Calculated properties

1. manganese monoboride in I4_1/amd: r2SCAN bulk modulus 250 GPa
2. MnCo2Ga3Ge2 in R-3m: r2SCAN elastic shear modulus 50 GPa, Young modulus 130 GPa
3. 3C-SiC in F-43m: AFQMC on cohesion (against r²SCAN) AFQMC correction to E_coh 0.03 eV per atom
4. Hg2CaAs2 in P-3m1: r2SCAN calculated band gap 0.00 eV
5. LaNa5O4 in Pmmn: r²SCAN0 magnetic moment per atom 0.00 Bohr magnetons per atom
6. lithium zinc phosphide in P6_3/mmc: r2SCAN magnetic moment per atom 0.00 Bohr magnetons per atom
7. MnTiH in P4/nmm: r2SCAN elastic shear modulus 67 GPa, Young modulus 166 GPa
8. Hg2CuPtPd2 in P4mm: the RPA on the bulk modulus (on r²SCAN's orbitals) random phase approximation (RPA) bulk modulus B 171 GPa
9. CaBiFeB2O7 in Cmm2: r2SCAN calculated band gap 2.16 eV
10. Bi in I-43d, no spin: r²SCAN+rVV10 mean atomic volume 31.5 Å3/atom [experiment: Bi (R-3m): volume 35.38 Å³/atom (diffraction)]
11. TcHfLa2O7 in C222_1: r2SCAN ΔEf -3.06 eV per atom
12. Ta7Si in P2_1/m: r2SCAN magnetic moment per atom 0.00 Bohr magnetons per atom
13. CuY3As2O2 in Amm2: r²SCAN+rVV10 density 5.83 g/cc, energy relative to competing phases 115 meV per atom, cohesive energy per atom 5.91 eV per atom, Fermi-level density of states 0.14 per eV per atom
14. AlY2LaO6 in Cmc2_1: r2SCAN calculated band gap 5.02 eV
15. ScCaCF in P4/nmm: r2SCAN density 2.57 g/cc, energy relative to competing phases 154 meV per atom, cohesive energy per atom 5.40 eV per atom
16. GaAgAu2 in Pmma: PBEsol ΔEf -0.14 eV per atom
17. AgHf2Se4 in P2/m: r²SCAN+rVV10 ΔEf -1.21 eV per atom
18. NbTiTh2Sb2 in Immm: r2SCAN calculated band gap 0.00 eV
19. ScTaO3S in P-1: r²SCAN+rVV10 density 6.35 g/cc, energy relative to competing phases 62 meV per atom, cohesive energy per atom 7.00 eV per atom
20. rutile-type ruthenium dioxide: PBEsol elastic shear modulus 97 GPa, Young modulus 262 GPa
21. TiGeSi(131) surface in Cmcm: r2SCAN work function φ 4.45 eV
22. Mo2InN3 in P-6m2: r2SCAN ΔEf -0.38 eV per atom
23. Hf2Cu2O5 in P1: r2SCAN ΔEf -2.58 eV per atom
24. NbTi2Na2Te5 in Pmm2: r2SCAN elastic shear modulus 28 GPa, Young modulus 70 GPa
25. Hf2NiO5 in Cmcm: r²SCAN+U highest magnetic moment on any atom 1.66 μ_B, Js 0.00 T, min(E_non-FM) − EFM -54 meV per magnetic atom
26. Zr2Mn3Fe in Ama2, double counting: fixed, bands: r2scan, kelvin: 600: r²SCAN+DMFT at 600 K with a fixed double counting, paramagnetic DMFT gap in the paramagnetic phase 0.0 eV, largest long-lived local moment along one axis in paramagnetic DMFT 1.14 μ_B, maximum DMFT instantaneous local moment √⟨m_z²⟩ 2.38 μ_B
27. HfGaF7 in Pmna: r²SCAN+rVV10 magnetic moment per atom 0.00 Bohr magnetons per atom
28. Fe2BaS4 in Cccm: HSE06 fit to orders, Monte Carlo (remark: classical, and 781 K with the quantum factor) antiferromagnetic ordering temperature T_N by HSE06 total-energy mapping 558 K
29. La4As3 in I-43d, (211) surface: r2SCAN surface energy σ 0.91 J/m2
30. AlNiLa3S7 in P6_3: HSE06 calculated band gap 2.97 eV
31. GaTlO3 in R-3: HSE06 calculated band gap 1.66 eV
32. FeLaPbSrO6 in P2_1, start: r²SCAN: DFT (r²SCAN) r2SCAN mean-field band gap underlying one-shot GW 0.98 eV